First-principles data

HfPtS₄ in P3̄m1, biaxial ε∥ = +1%, (0001) plane / SevenNet-0+D3(BJ) (machine-learned potential) / V/N 19.5 Å^3/atom
LaCuSi in P63/mmc, on the lattice of LaZnSi / MVS / electronic density of states near the Fermi level (within about 0.2 eV) 0.540 states/eV per atom
BaCdGa₂Al in I4̄m2 / optPBE-vdW / formation energy per atom -0.40 eV per atom
ScPt₂Cd in I4̄m2 / r²SCAN+D3(BJ)-ATM+SOC / V/N 16.8 Å^3/atom
Be₂SnZn₂Te₅ in Imm2 / TASK / calculated band gap 1.44 eV
Nb₅Mo₃ in P4/mmm, under 4.5 GPa pressure / HSE / electronic density of states near the Fermi level (within about 0.2 eV) 0.682 states/eV per atom
ordered Mg₀.₇₅Zn₀.₂₅S₀.₇₅Te₀.₂₅ in R3m, same cell size and shape as Cd₃ZnS₃Te / r²SCAN (remark: without LO-TO splitting) / top zone-centre optical mode 311 1/cm
zincblende aluminum phosphide in F4̄3m, +1.2% strain applied along the [111] axis / GGA-PBEsol / low-frequency dielectric constant 10.6 [lab value: unstrained AlP (zincblende, F-43m): static permittivity = 9.8 (298 K)]
MgTeO₄ in I4̄ / MS0 / V/N 21.8 Å^3/atom
fcc Ir in Fm-3m, +0.8% biaxial strain in the (111) plane / DFT-LDA / calculated band gap 0.00 eV [lab value: unstrained Ir (Fm-3m): band gap = 0 eV (a metal, no gap)]
YCo2Si2 in I4/mmm / HSE / V/N 14.3 Å^3/atom
Pt₂AgZn in Pmmm / GGA-PBEsol / min. optical phonon freq. at Γ (imag. as negative) 76.07 1/cm
YTiAl in P4/nmm / HSE12s+SOC / calculated band gap 0.00 eV
Sr2PbSe3 in P-3m1 / r²SCAN / calculated band gap 2.12 eV
GaAl3PAs3 in Cm / HSE12s / calculated direct band gap 2.465 eV
RbAgC₂ in P4/mmm / GGA-PBEsol / min. optical phonon freq. at Γ (imag. as negative) 41.61 1/cm